First-principles data

According to PBEsol, a two-dimensional (2D) nanosheet of S1 Sn1 has an ionization energy of 4.5 eV. According to GW (G₀W₀@PBE), ordered Ba0.5Sr0.5Hf0.5Ti0.5O3 (Pmmm, No. 47) (-3% uniaxial strain along [001]) has a computed lowest direct bandgap of 3.877 eV. According to PBEsol, rutile HfO2 (+3.6% uniaxial strain along [100]) has a strain energy of 6.690 meV/atom and a uniaxial stress (tension positive) of 5.090 GPa. At the PBE level, ordered Ta0.5Nb0.5P (Pmm2, No. 25) (+1% uniaxial strain along [010]) (remark: doubtful) shows a density of states N(E) averaged over approximately EF ± 0.2 eV of 0.100 states/eV per atom. According to WC, Cu1 F2 Na1 (P4/mmm, No. 123) has a V/N of 12 Å^3/atom. At the PW91 level, trigonal BaSi2 (P-3m1) (-4.5% biaxial strain in the (0001) plane) shows a density of states N(E) averaged over approximately EF ± 0.2 eV of 0.262 states/eV per atom, an average vF of 5.615 10⁵ m/s, a strain energy of 44.78 meV/atom and a mean in-plane stress (negative in compression) of -6.573 GPa. At the MACE-MPA-0+D3(BJ) (machine-learned potential) level, ordered Sc0.25In0.75N (Pm-3m, No. 221) (-4.5% biaxial strain in the (001) plane, other dimensions held) shows a strain energy of 82.09 meV/atom and a mean in-plane stress (negative in compression) of -27.34 GPa. At the MACE-MPA-0 (machine-learned potential) level, Co2 I1 N1 (P3m1, No. 156) shows a V/N of 16 Å^3/atom. At the PBE+U level, F2 O9 Sn2 V4 (C2/m, No. 12) shows a heat of formation of -2.3 eV/atom. At the PBE+D3 level, MgZn3O4 (Pm) shows an orientationally averaged effective hole mass (harmonic average) of 0.647 m₀. At the PBE level, Ruddlesden-Popper La2CoO4 (I4/mmm, No. 139) shows a density of states N(E) averaged over approximately EF ± 0.2 eV of 0.417 states/eV per atom and a largest local spin magnetic moment μ_spin of 1.563 Bohr magnetons. As measured, La2CoO4 (phase not stated) has an ordered moment of 2.9 μB (single crystal, for Co, same in both magnetic phases, not corrected for zero-point reduction, neutron diffraction). According to HSE06@PBE, ordered Ge0.25Si0.75O2 (C2/m, No. 12) (+1% biaxial strain in the (100) plane, other dimensions held) has a computed lowest direct bandgap of 5.227 eV. At the PBEsol level, In1 P1 (-1% uniaxial strain along [111]) shows a V/N of 25 Å^3/atom. Measurements on unstrained In1 P1 (F-43m) find a volume of 25.03 Å³/atom (diffraction). At the PET-OMat-S (machine-learned potential) level, ordered Sc0.6Al0.2Ga0.2N (Cm, No. 8) (remark: without LO-TO splitting) shows a highest Γ-point phonon frequency of 688 1/cm. At the PET-OMat-S (machine-learned potential) level, In1 La3 Si1 (Pm-3m, No. 221) shows an aggregate compressional wave velocity VP of 3.610 km/s, a S-wave velocity of the polycrystalline material of 2.189 km/s and a Debye temperature from elastic constants of 215.8 K. According to r²SCAN, ordered Hf0.25Ti0.75O2 (Immm, No. 71) (+3.6% biaxial strain in the (001) plane, other dimensions held) has an average nearest-neighbor distance ⟨dNN⟩ of 2.008 Å, a shortest Ti nearest-neighbour distance of 1.990 Å and a d_max from Ti to its first coordination shell of 2.064 Å.